Simulation summary

HSE06+D3 run on AlIn2Se3 (space group No. 1), under uniaxial strain of +3.6% in the [010] direction finished: calculated smallest direct gap = 1.510 eV, energy relative to the unstrained cell = 7.402 meV/atom, uniaxial stress, positive in tension = 2.313 GPa
PBEsol run on MgZnPt3Si (space group No. 160) finished: volume = 16 Å³ per atom
PET-OMat-S (machine-learned potential) run on Nb5MoC3N3 (space group No. 156) (remark: without LO-TO splitting) finished: highest zone-center phonon frequency = 686 cm⁻¹
r²SCAN+D3(BJ) run on LiZnCl3 (space group No. 36) finished: hole mass (harmonic mean over directions) = 1.353 m_e
PBEsol run on UAu2 (space group Cmmm), +2% biaxial strain in the (001) plane (remark: doubtful) finished: energy relative to the unstrained cell = 14.17 meV/atom
r²SCAN+D3(BJ) run on orpiment (diarsenic trisulfide) (space group No. 14), (010) in-plane biaxial strain of -1% finished: lattice constant a = 4.237 Å, lattice constant b = 9.653 Å, lattice constant c = 12.05 Å, density = 3.530 g/cm³, mean distance to the nearest neighbour = 2.262 Å, shortest distance from S to its first shell of neighbours = 2.247 Å [expt.: As2S3 (monoclinic layered orpiment, P21/c): a = 4.22, b = 9.57, c = 11.46 Å (powder XRD, on the paper's own axes); unstrained As2S3 (monoclinic, P21/c): density 3.43 g/cm³]
r2SCAN run on NiRuF6 (space group No. 149), under uniaxial strain of -1% in the [1-100] direction finished: net magnetic moment = 0.5 μB per atom
HSE06 run on RePt3S8 (space group C2/m) finished: net magnetic moment = 0.2 μB per atom
MS-PBEl run on ScPd5Sb (space group No. 123) finished: density of states within about 0.2 eV of the Fermi level = 0.198 states/eV per atom
N12 run on Ag2Li2MoO4 (space group No. 12), at the lattice parameters of Na2Li2MoO4 finished: net magnetic moment = 0.1 μB per atom
PBEsol run on NaScS2 (space group No. 194) finished: mean electron effective mass = 0.67 electron masses
r2SCAN run on Zr6VSb2 (space group No. 189) finished: bulk modulus = 111 GPa
PBEsol+SOC run on Cr2Te3 (space group R-3) finished: net magnetic moment = 1.2 μB per atom [expt.: Cr2Te3 (P-31c): net moment 0.8 μB/atom (from magnetisation measurements)]
MACE-MPA-0 (machine-learned potential) run on MgHg2S3 (space group No. 9), under uniaxial strain of +1.2% in the [010] direction finished: energy relative to the unstrained cell = 0.547 meV/atom, uniaxial stress, positive in tension = 0.568 GPa
r2SCAN run on Ti3Re8Al (space group No. 156), (0001) in-plane biaxial strain of +3% finished: calculated band gap = 0.0 eV
r2SCAN run on In4Al3P6Sb (space group No. 160), at the lattice parameters of In4Ga3P6Sb finished: elastic constant C33 = 141.6 GPa, elastic constant C44 = 33.04 GPa, Poisson's ratio (Hill average) = 0.277, longitudinal speed of sound in a polycrystal = 5.470 km/s, transverse speed of sound in a polycrystal = 3.039 km/s, elastic Debye temperature = 346.5 K